r2SCAN+rVV10 run on ScAu (space group Pm-3m) finished: volume = 19.1 Å³/atom; vs experiment: volume = 19.14 Å³/atom (diffraction)
r2SCAN+rVV10 run on rock-salt ZrN (space group Fm-3m) finished: volume = 12.0 Å³/atom; vs experiment: volume = 11.99 Å³/atom (diffraction)
DFT (r2SCAN) run on YAg6Si2 (space group P4/mmm) finished: volume = 17.9 Å³/atom
r2SCAN+rVV10 run on B1 CdO finished: volume = 12.9 Å³/atom; vs experiment: volume = 12.94 Å³/atom (diffraction)
r2SCAN+rVV10 run on Pb4Bi2Se7 (space group C2/m) finished: volume = 29.7 Å³/atom
r2SCAN+rVV10 run on CdGaSbS (space group Pca21) finished: volume = 26.6 Å³/atom
HSEsol run on Pb11InSn4Te16 (space group Cm) finished: volume = 32.5 Å³/atom
DFT (r2SCAN) run on LiVOF4 (space group P-1) finished: volume = 11.7 Å³/atom
DFT (r2SCAN) run on SrCdSi2P4 (space group I-4) finished: volume = 22.1 Å³/atom
DFT-LDA run on Ir2B (space group P6_3/mmc) finished: volume = 11.5 Å³/atom
DFT (r2SCAN) run on NbMoB (space group Cmcm) finished: volume = 12.9 Å³/atom
r2SCAN+U run on Gd2MoO6 (space group C2/c) finished: volume = 13.2 Å³/atom
DFT (r2SCAN) run on Tc2Si (space group I4/mmm) finished: volume = 13.2 Å³/atom
r2SCAN+rVV10 run on LiSi2N3 (space group Cmc2_1) finished: volume = 9.6 Å³/atom
r2SCAN+rVV10 run on SrSnSb2 (space group R-3m) finished: volume = 32.3 Å³/atom
r2SCAN+rVV10 run on RbScO2 (space group R-3m) finished: volume = 14.5 Å³/atom; vs experiment: RbScO2 (P63/mmc): volume = 14.63 Å³/atom (diffraction)
r2SCAN+rVV10 run on Sr2Mg2P3 (space group C2/m) finished: volume = 23.8 Å³/atom
r2SCAN+rVV10 run on LuCuTe2 (space group P3m1) finished: volume = 27.0 Å³/atom
r2SCAN+rVV10 run on CaGaN (space group P4/nmm) finished: volume = 15.7 Å³/atom; vs experiment: volume = 16.05 Å³/atom (diffraction)
DFT (r2SCAN) run on Pd8Zn2Sb (space group C2/m) finished: volume = 15.1 Å³/atom
DFT (PBEsol) run on Sc8Ti9WB36 (space group R-3m) finished: volume = 8.9 Å³/atom
DFT (r2SCAN) run on Na6Sr18ScRu5O36 (space group P-3) finished: volume = 14.1 Å³/atom
hybrid DFT (HSE06) run on Cu8SiSe6 (space group Pmn21) finished: volume = 18.1 Å³/atom; vs experiment: volume = 17.93 Å³/atom (diffraction)
DFT (r2SCAN) run on Ta4GaSi (space group P4/nbm) finished: volume = 16.4 Å³/atom